Simulation summary

Compound  Symmetry  Case  Theory  Remark  Result  expt.
barium palladium selenide (BaPdSe)  I4/mmm, no. 139  -  DFT (r2SCAN)  -  volume 31.9 Å³/atom  -
mercury zinc oxide (HgZn₆O₇)  R3, no. 146  -  r²SCAN+rVV10  -  volume 12.3 Å³/atom  -
LiAsO3  C2/m  -  DFT-PBEsol  -  formation energy -1.54 eV/atom  -
nickel tin germanide (Ni₃SnGe₂)  P6/mmm, no. 191  -  DFT (LDA)  -  net magnetic moment 0.00 μB/atom  -
ZrSiSb  P4/nmm, no. 129  -  vdW-DF-cx  -  volume 20.0 Å³/atom  -
NbVO2F6  Amm2  -  r²SCAN+rVV10  -  volume 12.3 Å³/atom  -
lanthanum niobium sulfide (LaNb₇S₁₆)  Pmma, no. 51  -  r²SCAN+rVV10  -  density 4.36 g/cm³; energy above competing phases 121 meV/atom; cohesive energy 5.43 eV/atom; states at Fermi level 0.26 per eV per atom  -
KBa₂O(AsO₄)  I4/mcm, no. 140  -  hybrid DFT (HSE06)  -  formation energy -2.19 eV/atom  -
alpha-ZnCl₂  -  -  hybrid DFT (HSE06)  -  formation energy -1.32 eV/atom  formation enthalpy -415.3 kJ/mol (α, 298 K)
InGeAsS  P6₃mc, no. 186  -  r²SCAN+rVV10  -  formation energy -0.35 eV/atom  -
PdW4Mo3S14  R3  -  r²SCAN+rVV10  -  bulk modulus 66 GPa  -
Sc₆Pd₆CuAl₁₆ intermetallic  Fm3̄m, no. 225  -  DFT (r2SCAN)  the magnetic order is undecided  largest atomic moment 0.25 μB; magnetisation 0.07 T; size of the spin polarisation at Fermi level 12 %; lead of parallel spins over the best other order 2 meV per magnetic atom  -
BaScHf₃Ta₂Sb₃S₁₈  P321, no. 150  -  DFT (r2SCAN)  -  net magnetic moment 0.00 μB/atom  -
CsSbO₂  C2/c, no. 15  Sn replacing Sb (Sn_{Sb})  the study of a defect (r²SCAN+rVV10, against HSE06's band edges)  -  defect's formation energy in mid-gap, under the growth that favours it 0.93 eV  -
sodium boride (NaB₆)  P6/mmm, no. 191  -  DFT (r2SCAN)  -  density 1.79 g/cm³; energy above competing phases 188 meV/atom; states at Fermi level 0.28 per eV per atom  NaB6 (phase not stated): density 2.12 g/cm³ (300 K, pycnometric)
barium aluminum hafnium oxide (BaAl₂HfO₆)  C2/c, no. 15  -  DFT (r2SCAN)  -  calculated band gap 5.63 eV  -
(112)-oriented PbGe₇O₁₆ surface  P1, no. 1  -  DFT (r2SCAN)  may be polar  surface energy 0.93 J/m2  -
zinc tantalum nitride (Zn₂TaN₃)  Cmc2₁, no. 36  -  derived from HSE06, and from the study of doping limits (r²SCAN, against HSE06's band edges)  -  span between the two doping limits 1.95 eV  -
TiVO4  Pma2  -  hybrid DFT (HSE06)  -  volume 11.1 Å³/atom  -
BeAl4B2O10  Pc  interstitial H  DFT (r2SCAN)  -  binding energy of one added H atom -3.49 eV; volume that one added H atom takes up 3.7 Å³; change of the cell's net moment with one H atom added 1 μB  -
MnFe₅Al₂ intermetallic  P4̄m2, no. 115  -  DFT (r2SCAN)  -  bulk modulus 124 GPa  -
ilmenite-type KSbO₃  -  -  DFT (r2SCAN)  -  volume 15.4 Å³/atom  volume 15.11 Å³/atom (diffraction)
lithium magnesium cobalt fluoride (LiMg₄CoF₁₂)  P2₁2₁2, no. 18  (310)-oriented surface  the study of adsorption in HSE06 (starting from r²SCAN's structures)  -  adsorption energy of CO by HSE06 -0.52 eV  -
Ag₁₅CuTa₁₅NbO₄₈  R3, no. 146  -  r²SCANh  -  formation energy -2.24 eV/atom  -